Task: estimate the hybrid DFT (HSE06) result for hexagonal Au3BaB2 in P6/mmm, #191.
Answer: DOS within ~0.2 eV of EF 0.305 states/eV per atom

Q: What does hybrid DFT (HSE06) give for K2NiF4-type Ca2SiO4 in I4/mmm, #139 (+1% biaxial strain in the (100) plane)?
A: The computed band gap is 6.10 eV.

Task: estimate the r²SCAN+SOC result for A15 AuV3 (+1.6% biaxial strain in the (110) plane).
Answer: DOS within ~0.2 eV of EF 1.629 states/eV per atom, elastic strain energy 6.818 meV per atom and mean in-plane stress σ∥ (positive = tensile) 4.826 GPa

Task: estimate the DFT (LDA) result for tetragonal CuPtCaGe2 in I-4m2, #119.
Answer: cell volume per atom 17.5 A^3/atom

Q: What does DD-r²SCANH give for trigonal CdCa2Te3 in P-3m1, #164?
A: The computed minimum direct energy gap is 2.741 eV.

Task: estimate the DFT (LDA) result for trigonal La3SbBi2 in P-3m1, #164.
Answer: bulk modulus 58 GPa

Task: estimate the r²SCAN+SOC result for tetragonal SnCdPb2Te4 in P4mm, #99 (-0.8% biaxial strain in the (110) plane).
Answer: cell volume per atom 32.1 A^3/atom

Task: estimate the DD-r²SCANH result for Sr2RuH6 in Fm-3m (+3% biaxial strain in the (001) plane).
Answer: computed minimum direct energy gap 4.634 eV

Task: estimate the TPSS result for cubic Cu2P in Fm-3m, #225.
Answer: DOS within ~0.2 eV of EF 0.390 states/eV per atom and ⟨vF⟩ 7.794 10⁵ m/s

Task: estimate the r²SCAN+rVV10 result for Zn6SeSTe4 in I222 (-2.4% biaxial strain in the (010) plane).
Answer: cell volume per atom 22.6 A^3/atom

Q: What does SCAN give for cubic AlIrHfMg in F-43m, #216?
A: The photon energy at which the absorption coefficient reaches 10 μm⁻¹ is 1.817 eV, the reflectance at 589 nm is 48.88 %, the refractive index at a wavelength of 589 nm is 5.007, the optical constant k at λ = 589 nm is 1.760, the refractive index at a wavelength of 193 nm is 1.691 and the optical constant k at λ = 193 nm is 2.572.

Task: estimate the hybrid DFT (HSE06) result for rhombohedral Al4GaAs3P2 in R3m, #160 (remark: doubtful: it includes the strain energy of another functional's geometry).
Answer: E_f -0.62 eV per atom

Q: What does AM05 give for rhombohedral CaSrSSe in R3m, #160?
A: The cell volume per atom is 26.3 A^3/atom.

Q: What does DFT (PBEsol) give for tetragonal Zn2InTi3 in P4/mmm, #123?
A: The bulk modulus is 118 GPa.

Task: estimate the hybrid DFT (HSE06) result for zircon-type ScAsO4 in I4_1/amd, #141.
Answer: computed band gap 5.95 eV

Task: estimate the r²SCAN+rVV10 result for cubic PtIrScZn in F-43m, #216.
Answer: cell volume per atom 15.1 A^3/atom

Q: What does PET-OMAD-S+D3(BJ) (machine-learned potential) give for SnSi4C5 in I-4?
A: The minimum optical phonon frequency ω_min at the Γ point (imaginary modes negative) is 216.2 cm^-1, the average κL at 300 K is 112.4 W/(m K), the basal-plane (⊥ c) lattice thermal conductivity at T = 300 K is 114.7 W/(m K), the κL along the c axis at 300 K is 107.8 W/(m K) and the mean κ_lat of the monoisotopic crystal at T = 300 K is 131.7 W/(m K).

Task: estimate the DFT (r2SCAN) result for orthorhombic ScAgSiSn in Pmmm, #47.
Answer: mass density 6.487 g/cc, mean distance to the closest neighbouring atom 2.872 Å, a 4.046 Å, lattice parameter b 4.078 Å, c lattice constant 4.649 Å and Si-site bond length averaged over the 12 nearest neighbours 3.015 Å

Q: What does CHGNet 0.3.0 (machine-learned potential) give for trigonal Sn2Ir2Cd in P-3m1, #164 (+1% biaxial strain in the (0001) plane)?
A: The minimum optical phonon frequency ω_min at the Γ point (imaginary modes negative) is -39.15 cm^-1.

Q: What does hybrid DFT (HSE06) give for A15 PtCr3 (at 1.5 GPa)?
A: The cell volume per atom is 12.1 A^3/atom.
In the lab, PtCr3 (Pm-3n) at ambient pressure shows a volume of 13.03 Å³/atom (diffraction).

Task: estimate the PET-OMAD-S (machine-learned potential) result for tetragonal AlB2N2P in I-4m2, #119.
Answer: bulk modulus 205 GPa

Task: estimate the DFT (PBEsol) result for monoclinic Y4MgSe7 in Cm, #8 (+2% uniaxial strain along [010]) (remark: doubtful).
Answer: static dielectric constant ε0 20.8

Task: estimate the hybrid DFT (HSE06) result for trigonal MoHfSe2Te2 in P3m1, #156.
Answer: DOS within ~0.2 eV of EF 0.199 states/eV per atom

Task: estimate the DFT (PBEsol) result for monoclinic InSc5N6 in P2/m, #10 (remark: without LO-TO splitting).
Answer: top zone-centre optical mode 637 cm^-1

Task: estimate the EAM (force field) result for monoclinic AgAuCu3 in C2/c, #15.
Answer: transverse wave speed cT in a polycrystalline solid 1.449 km/s and elastic Debye temperature θD 201.6 K

Task: estimate the vdW-DF result for trigonal Tl3Pd2 in P-3m1, #164.
Answer: minimum optical phonon frequency ω_min at the Γ point (imaginary modes negative) 50.61 cm^-1

Q: What does DFT (PBEsol) give for ScPd5P in P4/mmm?
A: The computed band gap is 0.00 eV.

Q: What does OFR2 give for orthorhombic Al6PAs4Sb in Pmm2, #25?
A: The cell volume per atom is 23.3 A^3/atom.

Task: estimate the DFT (PBEsol) result for TiGaSb in P4/nmm.
Answer: minimum optical phonon frequency ω_min at the Γ point (imaginary modes negative) 81.06 cm^-1, ρph(300 K) in the ab plane 40.58 μΩ cm, phonon-induced electrical resistivity in the c direction at 300 K 67.92 μΩ cm, electron-phonon coupling constant λ 0.772 and electron MFP at 300 K 2.511 nm

Task: estimate the hybrid DFT (HSE06) result for tetragonal InZnAgMn in P4mm, #99 (-2.25% uniaxial strain along [110], other dimensions held) (remark: doubtful: it relaxed to a cell whose proportions differ from the given one's by over 8%; without LO-TO splitting).
Answer: top zone-centre optical mode 188 cm^-1

Task: estimate the rVV10 result for monoclinic TiHfTe6 in Pm, #6.
Answer: cell volume per atom 29.4 A^3/atom

Q: What does DFT (r2SCAN) give for rhombohedral Ga4ZnP4S in R3m, #160 (+1.5% biaxial strain in the (11-20) plane)?
A: The a is 3.884 Å, the c lattice constant is 47.89 Å, the mass density is 4.029 g/cc, the mean distance to the closest neighbouring atom is 2.352 Å, the shortest S nearest-neighbour distance is 2.337 Å and the longest S bond length in the first coordination shell is 2.420 Å.